## hexagonal GaTe (gallium(II) telluride) (P6<sub>3</sub>/mmc), same cell size and shape as GaSe
LDA results
remark: without LO-TO splitting
highest zone-center phonon: 339 cm-1
experiment: unstrained GaTe (C2/m): highest zone-centre phonon 284 cm⁻¹ (Raman scattering)

## trigonal ordered WTaS<sub>1.5</sub>Se<sub>2.5</sub> (P3m1)
PBE+D3(BJ) results
theoretical band gap: 0.00 eV

## 2H-SiC (P63mc), +1.5% biaxial strain in the (0001) plane, other dimensions held
PET-OMat-S (machine-learned potential) results
lowest optical phonon at the zone centre (negative if imaginary): 258.2 cm⁻¹

## TiSi2C2Sn (P3m1)
rSCAN results
remark: doubtful
spin polarisation near the Fermi level: 61.24 %

## trigonal Cu<sub>2</sub>ZnSiSe<sub>4</sub> (copper zinc silicon selenide) (P-3m1)
LDA results
remark: doubtful
density of states within about 0.2 eV of the Fermi level: 0.440 states/eV per atom

## BAlN2 (P-6m2)
GGA-PBE results
volume: 10.2 Å³/atom

## orthorhombic SnIn (Imma)
GGA-PBE results
remark: doubtful: the k-mesh, or the interpolation on it, may be too coarse
density of states within about 0.4 eV of the Fermi level: 0.485 states/eV per atom

## rhombohedral NaPb (R-3m)
GGA-PBE results
remark: doubtful: it includes the strain energy of another functional's geometry
energy relative to the P4/mmm structure: 47.92 meV/atom

## ZrSiC2 (P3m1)
GGA-PBEsol results
hole mass (harmonic mean over directions): 1.153 m_e

## D022 VPd3 (I4/mmm), +1.2% biaxial strain in the (001) plane
GGA-PBEsol results
magnetic moment: 0.09 μB/atom

## rhombohedral ordered Mg<sub>0.2</sub>Cd<sub>0.4</sub>Zn<sub>0.4</sub>O (R3m)
GGA-PBE results
volume: 14.0 Å³/atom

## tetragonal Ti<sub>2</sub>Ag (I4/mmm), under 4.5 GPa pressure
GGA-PBEsol results
change in volume: -3.340 %